Computed values

Formula & Symmetry & System & Method & Remark & Result & experiment \\
\hline
TaWS$_{4}$ & R3m, #160 & 2/2 superlattice & DFT (LDA) & - & ΔH$_{f}$ -1.29 eV atom⁻¹ & - \\
HfZrI4Cl2 & C2 & 1 + 1 superlattice & vdW-DF & doubtful & near-Fermi-level density of states (DOS, window half-width ≈ 0.4 eV) 0.531 states/eV per atom & - \\
Zr$_{4}$Ta$_{2}$BiSb & P4/mmm, #123 & 2/2 superlattice & DFT (r2SCAN) & - & density 10.22 g/cc; average nearest-neighbour interatomic distance 3.037 angstrom; lattice parameter a 3.667 angstrom; cell length c 25.56 angstrom; mean separation ⟨d⟩ between antimony and its 10 closest neighbors 3.059 angstrom; mean separation ⟨d⟩ between bismuth and its 10 closest neighbors 3.120 angstrom & - \\
DyVO4 & I41/amd & - & TASK & - & net magnetic moment μ 0.83 Bohr magnetons per atom & - \\
Sr3Pb3N2Bi2 & P-6m2 & 1 + 1 superlattice & DFT (r2SCAN) & - & density 7.910 g/cc; average nearest-neighbour interatomic distance 2.711 angstrom; lattice parameter a 7.201 angstrom; cell length c 6.220 angstrom; mean separation ⟨d⟩ between strontium and its 2 closest neighbors 2.528 angstrom; mean separation ⟨d⟩ between lead and its 2 closest neighbors 2.464 angstrom & - \\
La$_{2}$Lu$_{2}$SiGeO & P4/mmm, #123 & 2/2 superlattice & optPBE-vdW & doubtful: it includes the strain energy of another functional's geometry & ΔH$_{f}$ -1.44 eV atom⁻¹ & - \\
TaMoRhCu5 & Amm2 & 1 + 1 superlattice & DFT-PBEsol & - & near-Fermi-level density of states (DOS, window half-width ≈ 0.4 eV) 0.777 states/eV per atom & - \\
LaAuO$_{3}$ & Ama2, #40 & - & HSE06+BSE & doubtful & electron–hole binding energy of the lowest direct excitonic state 1.213 eV; energy of the lowest optically active exciton 2.886 eV & - \\
CaLaGa$_{4}$ & F-43m, #216 & - & DFT (r2SCAN) & - & near-Fermi-level density of states (DOS, window half-width ≈ 0.4 eV) 0.497 states/eV per atom & - \\
Cu2CdGeSe2S2 & P-42m & 2 + 2 superlattice & PET-OMAD-S (machine-learned potential) & - & bulk modulus K 70 GPa & - \\
Sc2Ag2Cu2InGa & P-4m2 & 2 + 2 superlattice & PET-MAD-S 1.6 (machine-learned potential) & - & volume per atom 16.9 Å3/atom & - \\
TaNbCo$_{6}$ & P4/mmm, #123 & 1/1 superlattice & DFT (r2SCAN) & - & volume per atom 11.7 Å3/atom & - \\
Rh$_{2}$CoAl$_{3}$ & Cmmm, #65 & - & TASK & - & near-Fermi-level density of states (DOS, window half-width ≈ 0.4 eV) 0.346 states/eV per atom & - \\
Heusler TiCo$_{2}$Si & - & - & vdW-DF-cx & doubtful: it includes the strain energy of another functional's geometry & ΔH$_{f}$ -0.72 eV atom⁻¹ & formation enthalpy = -245.6 kJ/mol (powder, 298 K, high-temperature direct synthesis calorimetry) \\
HfZrFe$_{7}$ & C2/m, #12 & 2/2 superlattice & PET-OMat-S (machine-learned potential) & - & Voigt–Reuss–Hill shear modulus 48.97 GPa; Hill-averaged Young's modulus 132.3 GPa; Voigt-Reuss-Hill Poisson ratio ν$_{VRH}$ 0.351; v$_{L}$ (polycrystal) 4.853 km s⁻¹; S-wave velocity of the polycrystalline material 2.324 km s⁻¹; elastic Debye temperature θ$_{D}$ 327.2 K & - \\
NiTe & - & nanosheet & DFT (LDA) & doubtful & vacuum work function 4.81 eV & - \\